{"compound": "TiPtCu2", "space_group": "I4/mmm", "method": "r2SCAN", "average volume per atom [Å³ per atom]": 13.5}
{"compound": "GaCoMn4", "space_group": "C2/m, monoclinic", "method": "PET-OMat-S (machine-learned potential)", "average volume per atom [Å³ per atom]": 11.8}
{"compound": "ZrBaP2O8", "space_group": "P-3m1, trigonal", "method": "HSE06", "average volume per atom [Å³ per atom]": 15.2}
{"compound": "In2Mg2Ba", "space_group": "I4/mmm, tetragonal", "method": "PET-MAD-S 1.6 (machine-learned potential)", "average volume per atom [Å³ per atom]": 29.9}
{"compound": "PdSe2", "space_group": "Pbca, orthorhombic", "system": "+1% strain applied along the [100] axis", "method": "rev-vdW-DF2", "average volume per atom [Å³ per atom]": 20.6, "experimental value": "unstrained PdSe2 (Pbca): volume 21.20 Å³/atom (diffraction)"}
{"compound": "Ta2Se", "space_group": "P4/nmm", "method": "rVV10", "average volume per atom [Å³ per atom]": 19.8, "experimental value": "volume 18.67 Å³/atom (diffraction)"}
{"compound": "ordered Mg0.5Zn0.5O", "space_group": "P4/nmm, tetragonal", "system": "at 1.5 GPa", "method": "PBEsol+U", "average volume per atom [Å³ per atom]": 9.5}
{"compound": "VTaO5", "space_group": "P-1, triclinic", "method": "r2SCAN", "average volume per atom [Å³ per atom]": 11.1, "experimental value": "VTaO5 (Pnma): volume 16.19 Å³/atom (diffraction)"}
{"compound": "CoMn", "space_group": "Pmma, orthorhombic", "system": "biaxial ε_∥ = -0.5%, (001) plane", "method": "mBEEF", "average volume per atom [Å³ per atom]": 9.8}
{"compound": "NbLiO3", "space_group": "P4mm, tetragonal", "method": "vdW-DF3-opt1", "average volume per atom [Å³ per atom]": 12.4, "experimental value": "NbLiO3 (R3c): volume 10.61 Å³/atom (293 K, diffraction)"}
{"compound": "Mo5Ti", "space_group": "Cmmm, orthorhombic", "method": "r2SCAN+SOC", "average volume per atom [Å³ per atom]": 15.6}
{"compound": "Al5RhTi", "space_group": "P4/mmm, tetragonal", "method": "mBEEF", "average volume per atom [Å³ per atom]": 15.8}